Computed values

Ti2Ta5Hf [I4/mmm]; DFT (r2SCAN); D(E) averaged from about 0.2 eV below to about 0.2 eV above EF 1.673 states/eV per atom
Pb₂Ge₂STe₃ [R3m, #160]; MACE-MPA-0 (machine-learned potential) (remark: without LO-TO splitting); top zone-centre optical mode 209 cm⁻¹
NbPd [Pmma, #51]; SevenNet-0 (machine-learned potential); V/N 16.6 Å^3/atom
AgCdGaSe₃ [Cm, #8], in the AgCdInSe₃ lattice; r2SCAN+D3(BJ)-ATM; calculated Eg 0.17 eV
MoNi [Pmma, #51], [001], [100] shear strain component = +2.25%; DFT (PBEsol) (remark: without LO-TO splitting); top zone-centre optical mode 262 cm⁻¹
zinc-blende CdS [F4̄3m, #216], -1% strain applied along the [001] axis; PET-OMat-S (machine-learned potential); strain energy Es 0.206 meV/atom; uniaxial stress (tension positive) -0.267 GPa
TiPdRhGa [I4̄m2, #119]; DFT (PBEsol) (remark: without LO-TO splitting); top zone-centre optical mode 257 cm⁻¹
Ca₂Mn₄PbGe₃ [Amm2, #38], in the Ba₂Mn₄PbGe₃ lattice; DFT (LDA); calculated Eg 0.00 eV
IrPt₂ [P3̄m1, #164]; DFT (PBEsol); E_f 0.05 eV atom⁻¹
LiNbO3-type ZnGeO₃ [R3c, #161], [11̄00], [112̄0] shear strain component = +5.4%; HSE06+BSE; BSE refractive index at 589 nm 2.080
Rb2CsKAg4Se4 [C2/m]; DFT (PBEsol); V/N 29.0 Å^3/atom
Ba₂SrSO₆ [Fm3̄m, #225], at a pressure of 1.5 GPa; sX-LDA; calculated smallest direct gap 5.430 eV
Cs4Cd2Se3S [Cm]; DFT (r2SCAN) (remark: doubtful); directional harmonic mean hole mass ⟨1/mh*⟩⁻¹ 1.756 m0
Rb₂AuCl [R3m, #160]; PET-OMat-S (machine-learned potential); V/N 41.0 Å^3/atom
BaPdTe [I4₁md, #109]; DFT (PBEsol); E_f -1.20 eV atom⁻¹
AgInSe2 [R-3m], +0.75% uniaxial strain along [1-100]; r2SCAN+rVV10; V/N 22.2 Å^3/atom [measured: unstrained AgInSe2 (I-42d): volume = 27.27 Å³/atom (diffraction)]
PtCuAl [Ama2, #40]; DFT (r2SCAN); density 11.66 g/cm^3; mean NN distance 2.608 Å; lattice parameter a 4.419 Å; b lattice parameter 4.595 Å; cell length c 8.012 Å; mean bond length between the Pt site and its 12 nearest neighbours 2.686 Å
FeCoB [Ima2, #46]; MACE-MPA-0 (machine-learned potential); V/N 8.8 Å^3/atom
1T-VS₂, [112̄0], [0001] shear strain component = +3.38%; r2SCAN+D3(BJ); lowest zone-center optical phonon frequency (negative if imaginary) 136.8 cm⁻¹
Ca2Bi2AlBO8 [Cm]; DFT (PBEsol) (remark: doubtful); directional harmonic mean hole mass ⟨1/mh*⟩⁻¹ 1.714 m0
Ba4PoTe3 [Pm-3m]; DFT (r2SCAN); density 5.291 g/cm^3; mean NN distance 3.551 Å; lattice parameter a 7.101 Å; average distance d_avg from Po to the 6 nearest atoms 3.551 Å; average distance d_avg from Te to the 6 nearest atoms 3.551 Å
MgHgZnSSe₂ [Cc, #9]; DFT (r2SCAN); density 5.366 g/cm^3; mean NN distance 2.450 Å; lattice parameter a 7.141 Å; b lattice parameter 12.41 Å; cell length c 7.161 Å; β angle of the conventional unit cell 110.5 degrees
NSe2 [Im-3]; PET-OMat-S+D3(BJ) (machine-learned potential) (remark: without LO-TO splitting); top zone-centre optical mode 994 cm⁻¹
PdF₄ [Fdd2, #43], +2.4% biaxial strain parallel to (001), zero out-of-plane strain; r2SCAN+D3(BJ)-ATM; lowest zone-center optical phonon frequency (negative if imaginary) 54.49 cm⁻¹
AuTaF₆ [P4₂/mcm, #132]; rSCAN; calculated Eg 2.15 eV
CdZnS2 [R3m], -2.4% uniaxial strain along [0001], other dimensions held; AM05; calculated Eg 1.67 eV
Sn3HgPb2S6 [P-31m]; PET-MAD-S 1.6 (machine-learned potential); frequency of the highest optical mode at Γ in the computed cell 229.2 cm⁻¹
Sc₂InAl₂N₅ [I4mm, #107]; DFT (PBEsol); elastic stiffness constant C13 135.6 GPa; elastic stiffness constant C33 344.5 GPa; elastic stiffness constant C44 170.6 GPa; ν_VRH 0.215; longitudinal wave speed cL in a polycrystal 8.805 km/s; polycrystalline shear wave velocity 5.305 km/s
Ag₂HgBr₂I₂ [P1, #1], +1.5% biaxial strain parallel to (010), zero out-of-plane strain; revM11; calculated smallest direct gap 6.707 eV
B₄AlSb₃As₂ [Imm2, #44], +0.75% strain applied along the [001] axis; PET-MAD-S 1.6 (machine-learned potential) (remark: without LO-TO splitting); top zone-centre optical mode 631 cm⁻¹
MgAg2Cu [I4/mmm], +1.2% biaxial strain in the (110) plane; HSE12s; V/N 16.9 Å^3/atom
BiSbS₃ [P2₁/m, #11]; DFT (PBEsol); lowest zone-center optical phonon frequency (negative if imaginary) -33.17 cm⁻¹